DFT results

[PBEsol] Sn2SeS3 (R-3m, rhombohedral): energy of formation = -0.42 eV per atom
[r2SCAN+D3(BJ)-ATM] KNaTl2O2 (Cm, monoclinic): energy of formation = -1.09 eV per atom
[r2SCAN] TiWC (I4_1md, tetragonal): energy of formation = -0.48 eV per atom
[rVV10] BeHg2Zn2Se5 (I-4m2, tetragonal): energy of formation = -0.43 eV per atom
[vdW-DF2] Li6SbO5I (F-43m, cubic): energy of formation = -2.00 eV per atom
[HSE06] Na2PbGeS4 (I-42m, tetragonal): energy of formation = -0.81 eV per atom
[LAK] BaSrBi2O2Te3 (Cm) (remark: doubtful: it includes the strain energy of another functional's geometry): energy of formation = -1.48 eV per atom
[HSE06] SnGe3C2 (P3m1, trigonal): energy of formation = 0.68 eV per atom
[r2SCAN] Cs3Rb3ZnHg2Te3 (Imm2, orthorhombic): energy of formation = -0.82 eV per atom
[RPA@r2SCAN] NbCd3 (Pm-3m): energy of formation = 0.05 eV per atom
[r2SCAN] VNi6Sn (P4/mmm): energy of formation = -0.17 eV per atom
[PBEsol+D3(BJ)] Mg5CdTe6 (Pm, monoclinic): energy of formation = -0.66 eV per atom
[RPA@r2SCAN] YSc2S3 (P-3m1) (remark: doubtful: it includes the strain energy of another functional's geometry): energy of formation = -2.17 eV per atom
[HSE06] CsCl-type rhodium aluminide: energy of formation = -1.36 eV per atom [lab value: formation enthalpy -212.7 kJ/mol (powder, direct synthesis calorimetry)]
[PET-OMat-S (machine-learned potential)] Ti2PdNiZn2In2 (P-4m2, tetragonal): energy of formation = -0.26 eV per atom
[vdW-DF3-opt1] MgCd3S2Se2 (R3m): energy of formation = -0.77 eV per atom